Computed values

RuO4 (C2/c), pressurized to 4 GPa
functional: r2SCAN+rVV10
mean atomic volume: 12.4 Å^3/atom

ordered InP0.2As0.8 (R3m)
functional: GGA-PBEsol
mean atomic volume: 27.6 Å^3/atom

MgZnSn2O6 (R3)
functional: GGA-PBE
mean atomic volume: 12.1 Å^3/atom

24R-SiC, -0.75% strain applied along the [11-20] axis
functional: PET-OMat-S (machine-learned potential)
mean atomic volume: 10.4 Å^3/atom
experiment: unstrained SiC (24-layer polytype, R3m): volume 10.37 Å³/atom (diffraction)